Mg2NCl [R-3m] | r2SCAN | volume per atom: 14.6 Å³/atom
S4SiZn2 [I-4, No. 82] | r²SCANh | theoretical VBM–CBM gap: 3.86 eV
La2Se4Sn [I-42d, No. 122] | r2SCAN | net magnetization: 0.00 μB per atom
O2Si [I-43m, No. 217] | PBE | volume per atom: 19.3 Å³/atom [experiment: O2Si (P3221): volume = 13.03 Å³/atom (diffraction)]